DFT results

r²SCAN+rVV10 predicts that W3Fe (space group Cmmm) has an average DOS within approximately ±0.2 eV of the Fermi level of 0.508 states/eV per atom, an avg. Fermi velocity vF of 5.974 10⁵ m/s, a spin polarisation in the vicinity of the Fermi level of 21.05 % and a largest on-site spin moment of 2.609 Bohr magnetons.

AFQMC predicts that SrMgO4 (space group C2) has an energy of cohesion of 4.221 eV per atom.

r²SCAN gives TiNbWAg (space group Pmmm) (on the lattice of TiNbWRu) an average nearest-neighbor distance of 2.718 Å and a ⟨dNN⟩ (Ag site, 8-fold coordination) of 2.733 Å.

PBEsol gives rhombohedral BiFeO3 (space group R3c) (-3% biaxial strain in the (0001) plane, other dimensions held) (remark: without LO-TO splitting) a highest phonon wavenumber at q = 0 (without LO–TO splitting) of 609 cm⁻¹. Experiment gives unstrained BiFeO3 (R3c) a highest zone-centre phonon of 598.84 cm⁻¹ (E mode, highest Raman-active mode).

HSE06 gives Rb2InLaI6 (space group R3) (at 1 GPa) an average volume per atom of 48 Å3/atom.

WC gives AgCu2Sn (space group P4mm) an average DOS within approximately ±0.2 eV of the Fermi level of 0.276 states/eV per atom and an avg. Fermi velocity vF of 9.244 10⁵ m/s.

PBEsol predicts that wurtz-stannite Ag2CdSiS4 has a S-wave velocity of the polycrystalline material of 1.961 km s⁻¹ and a θD from elastic constants of 236.8 K.

PET-MAD-S 1.6 (machine-learned potential) gives ZnLaPtAu (space group R3m) a Hill shear modulus of 32.89 GPa, a Hill Young's modulus EH of 88.00 GPa, a second-order elastic constant C11 of 147.6 GPa, a second-order elastic constant C12 of 75.48 GPa, a second-order elastic constant C13 of 65.74 GPa and a second-order elastic constant C33 of 114.4 GPa.

HSE06 predicts that CaPdN (space group P4/mmm) has a calculated band gap of 0.0 eV.

r²SCAN+D3(BJ) predicts that Sc3In2GaN6 (space group P3m1) has a heat of formation of -1.1 eV per atom.

HSE06 predicts that CsNS3 (space group R3m) (remark: doubtful: the cell may not be fully relaxed) has a minimum optical phonon frequency ω_min at the Γ point (imaginary modes negative) of 25.82 cm⁻¹.

SevenNet-0 (machine-learned potential) gives ordered Cu2SiS2Te0.5Se0.5 (space group Cm) an average volume per atom of 20 Å3/atom.

LDA gives ScSbO4 (space group Cmmm) a heat of formation of -2.5 eV per atom.

PBEsol predicts that KVCl6 (space group F-43m) has a bulk modulus B of 9 GPa.

r²SCAN gives ordered Ta0.5Nb1.5CAs (space group P3m1) (on the lattice of TaNb3C2P2) a calculated band gap of 0.0 eV.

PBEsol gives Pb5SnS4Se2 (space group P-3m1) a Hill shear modulus of 31.34 GPa, a Hill Young's modulus EH of 79.56 GPa, a second-order elastic constant C11 of 97.36 GPa, a second-order elastic constant C12 of 29.53 GPa, a second-order elastic constant C13 of 45.67 GPa and a second-order elastic constant C33 of 81.12 GPa.

r²SCAN predicts that CrTiAs2 (space group P-3m1) has a crystallographic density Dx of 6.067 g/cm³, an average nearest-neighbor distance of 2.558 Å, a unit-cell parameter a of 3.627 Å, a c of 5.998 Å and a ⟨dNN⟩ (Ti site, 8-fold coordination) of 2.708 Å.

r²SCAN predicts that Si4S7O (space group P1) has a heat of formation of -0.9 eV per atom.

r²SCAN predicts that MnTeF (space group P3m1) (on the lattice of MnSeF) has a magnetic moment of 1.5 μB/atom.

Hartree-Fock+SOC predicts that ordered HgSn0.5Si0.5As2 (space group I-4) (+1% biaxial strain in the (001) plane) has an average volume per atom of 27 Å3/atom.

r²SCAN predicts that ordered Ba0.5Ca0.5LiZn (space group P-3m1) has a minimum optical phonon frequency ω_min at the Γ point (imaginary modes negative) of 50.15 cm⁻¹.

PBEsol+SOC gives ZrNi2Si2 (space group I4/mmm) (at 10 GPa) an average DOS within approximately ±0.2 eV of the Fermi level of 0.574 states/eV per atom.

rMS-RPBEl gives ordered Cs0.5Rb1.5Se (space group P-4m2) an average volume per atom of 49 Å3/atom.

rSCAN gives MnGa4 (space group Im-3m) (at 2 GPa) an average DOS within approximately ±0.4 eV of the Fermi level of 0.243 states/eV per atom and a largest on-site spin moment of 1.770 Bohr magnetons. Experiment gives MnGa4 (Im-3m) an ordered moment of 0.8 μB (for Mn, at 1.5 K, by neutron powder diffraction, on a polycrystal).